Simulation summary

VSeTe (P-6m2); LDA; computed band gap: 0.0 eV
Ga4P2SbAs (Cm), +2.4% biaxial strain in the (001) plane; PW91 (remark: doubtful: the gap is so narrow that the bands may be crossed or inverted); computed band gap: 0.1 eV
ordered Ga₀.₅Al₀.₅Sb (P3m1); GW (G0W0 from PBE); computed band gap: 0.9 eV
Fe₂IrPd (P4/mmm); revPBE; computed band gap: 0.0 eV
SnSiTe (P4/nmm); PBEsol; computed band gap: 0.0 eV
SiGe (P3m1), +0.75% biaxial strain in the (0001) plane; r2SCAN0; computed band gap: 1.9 eV [measured: Si0.5Ge0.5 (alloy, amorphous): optical gap 1.45 eV (film, hydrogenated a-Si,Ge:H, about 50 at.% Ge, glow discharge, Tauc plot)]
scheelite cerium(IV) germanate; HSE03; computed band gap: 3.1 eV
KSn₂Br₅ (I4/mcm); HSE06@PBE; computed band gap: 3.1 eV
Cd2SSe (P4/mmm), started as P4/mmm; PBEsol+SOC; computed band gap: 0.0 eV
ordered Ge₀.₅Si₀.₅O₂ (P2₁/c), +2.25% axial strain in the [001] direction; PBEsol; computed band gap: 2.9 eV
Th3Si2 (P4/mbm), on the lattice of Th3Ge2; r2SCAN+SOC; computed band gap: 0.0 eV
Ge₂Sb₂S₅ (Cm), +0.8% axial strain in the [001] direction; PBEsol (remark: doubtful: the gap is so narrow that the bands may be crossed or inverted); computed band gap: 0.1 eV
InN (indium nitride), +1.6% axial strain in the [0001] direction; mBJ; computed band gap: 0.8 eV [measured: unstrained InN (P63mc): band gap 0.7 eV (photoluminescence)]
CSi₇ (Amm2), -1% axial strain in the [010] direction; PBE; computed band gap: 0.0 eV
ZrCl₂ (zirconium dichloride), 2D sheet; HSE06@PBE; computed band gap: 1.2 eV
BaPbRu₂O₆ (Imm2); WC; computed band gap: 0.0 eV
Tl₂TaNbS₅O (Pmmm), at p = 3 GPa; PBEsol; computed band gap: 0.0 eV
MgZrO3 (P4mm); HSE06; computed band gap: 3.7 eV
CuZn₃O₄ (Pm); PBE; computed band gap: 0.0 eV
Cd2ZnS3 (Imm2), at 1.5 GPa; PBE; computed band gap: 1.3 eV
orthorhombic barium titanate; HSEsol; computed band gap: 3.8 eV [measured: BaTiO3 (perovskite, P4mm): band gap 3.3 eV (approximate)]
CoAg (P-6m2), under biaxial strain of -3% in the (11-20) plane; PBE; computed band gap: 0.0 eV
Na₂Zn₂CSe (P4mm); HSE06@PBE; computed band gap: 1.3 eV
Ga₂InP₃ (P3m1), under biaxial strain of -0.75% in the (0001) plane; HSE06@PBE; computed band gap: 1.8 eV
wurtzite aluminum antimonide, under biaxial strain of +2% in the (10-10) plane; HSE06@PBE (remark: doubtful: the k-points may have missed a band edge, or a crossing of bands); computed band gap: 1.4 eV [measured: unstrained AlSb (phase not stated): band gap 1.6 eV (indirect, conduction minimum near X)]
rock-salt rubidium bromide; PBE; computed band gap: 4.2 eV [measured: band gap 7.2 eV (NaCl structure)]
hexagonal close-packed rhodium, +2.4% axial strain in the [11-20] direction; SCAN; computed band gap: 0.0 eV [measured: unstrained Rh (phase not stated): band gap 0 eV (a metal, no gap)]
LaAgO₂ (R-3m), at p = 10 GPa; HSE06@PBE (remark: doubtful: the step to a band edge, which was taken from another method's bands, may not hold here); computed band gap: 4.3 eV
rhombohedral bismuth; HSE06; computed band gap: 0.0 eV [measured: smallest direct gap 0.01 eV (semimetal, gap at L point, approximate)]
ordered WS₀.₅Se₁.₅ (P2/m), +2% (001) biaxial strain, out-of-plane dimension fixed; HSE06@PBE; computed band gap: 1.2 eV
BiTeCl (P63mc), +1.6% biaxial strain in the (0001) plane; PBE0; computed band gap: 2.2 eV [measured: unstrained BiTeCl (polar hexagonal layered, P63mc): band gap 0.7 eV (optical spectroscopy)]
Al₂SiO₅ (Cmcm); HSE06@PBE; computed band gap: 7.7 eV [measured: Al2SiO5 (Pnma): band gap 9.1 eV (single crystal, XPS valence edge plus core-level electron energy loss onset)]